Calculated properties

vdW-DF-C09 run on GaIrZr₄ (No. 97) finished: density of states within about 0.2 eV of the Fermi level = 0.914 states/eV per atom
hybrid DFT (HSE06) run on CoAgSe₂ (No. 122) (remark: doubtful) finished: energy of formation = -0.28 eV per atom
PBEsol+D3(BJ) run on GaAl3BSb5 (R3m) finished: density of states within about 0.2 eV of the Fermi level = 0.033 states/eV per atom
hybrid DFT (HSE06) run on InZnTiHf (No. 99) finished: computed band gap = 0.00 eV
DFT (PBEsol) run on PdCa₂Ge (No. 38) finished: Poisson's ratio (Hill average) = 0.342, longitudinal speed of sound in a polycrystal = 3.921 km/s, transverse speed of sound in a polycrystal = 1.920 km/s, elastic Debye temperature = 221.4 K
DFT (PBEsol) run on MgCs₂I₂Br₂ (No. 139) finished: energy of formation = -1.70 eV per atom
AM05+U run on Ni₂LaP₂ (No. 139) finished: density of states within about 0.4 eV of the Fermi level = 0.430 states/eV per atom
DFT (r2SCAN) run on rock-salt strontium sulphide finished: lattice constant a = 6.047 Å, density = 3.596 g/cm³, mean distance to the nearest neighbour = 3.023 Å, mean distance from S to its 6 nearest neighbours = 3.023 Å [experimental value: a = 6.02 Å, density = 3.64 g/cm³ (pycnometry)]